Cu [Fm-3m], +1% uniaxial strain along [111]; r2SCAN meta-GGA; volume: 11.5 Å3/atom; vs experimental value: unstrained Cu (Fm-3m): volume 11.83 Å³/atom (diffraction)
antiperovskite Sc3InC; DFT (PBEsol); volume: 18.3 Å3/atom
rhombohedral BaTiO3 [R3m], +0.5% biaxial strain in the (0001) plane; DFT (PBEsol); volume: 12.9 Å3/atom; vs experimental value: unstrained BaTiO3 (R3m): volume 12.83 Å³/atom (diffraction)
B1 BaS, -2% (001) biaxial strain; PET-OMAD-S (machine-learned potential); volume: 30.9 Å3/atom; vs experimental value: unstrained BaS (Fm-3m): volume 32.58 Å³/atom (diffraction)